Formula; Symmetry; Case; Method; Result; observed
BiO8Sb3; #5; +3% biaxial strain in the (001) plane, other dimensions held; r2SCAN meta-GGA; calculated direct band gap 2.741 eV; -
Ag2CdSnSTe3; Cm; -1% uniaxial strain along [010]; GW (G0W0 from r2SCAN); calculated direct band gap 0.530 eV; -
ZnCdP4; Pc; +3% shear strain between [010] and [001]; HISS; calculated direct band gap 2.757 eV; -
wolframite InTaO4; P2/c; -; TASK; calculated direct band gap 5.153 eV; -
half-Heusler CoGeV; -; -; PBE0-1/3; calculated direct band gap 3.221 eV; -
rock salt yttrium mononitride; #225; +0.5% biaxial strain in the (001) plane; HSE06 hybrid DFT; "calculated direct band gap 1.542 eV; strain-induced change in total energy 0.840 meV atom⁻¹; mean biaxial stress (tension positive) 1.827 GPa"; unstrained YN (Fm-3m): smallest direct gap 1.45 eV (powder, optical absorption edge)
β-Ge3N4; P63/m; -; GW (G0W0 from r2SCAN); calculated direct band gap 4.109 eV; -
LiAl2NbO6; R3; -; HSE06 hybrid DFT; calculated direct band gap 5.195 eV; -
AlAs2B2P; #44; -1% uniaxial strain along [010]; evGW0@r2SCAN; calculated direct band gap 2.115 eV; -
perovskite KMgF3; Pm-3m; +2.25% shear strain between [001] and [110]; HSE06 hybrid DFT; "calculated direct band gap 9.719 eV; strain-induced change in total energy 0.991 meV atom⁻¹; shear component of the stress tensor 1.105 GPa"; -
AsMg2PS6; #146; -; HSE06+D3(BJ); "calculated direct band gap 3.477 eV; harmonic average of the effective mass of holes over crystal directions 0.936 m_e; isotropic shear modulus μ (Hill approximation) 23.72 GPa; Young's modulus (Voigt–Reuss–Hill average) 58.09 GPa; stiffness matrix element C11 117.5 GPa; stiffness matrix element C12 26.71 GPa"; -
gold(III) phosphate; #15; -; HSE06 hybrid DFT; calculated direct band gap 3.504 eV; -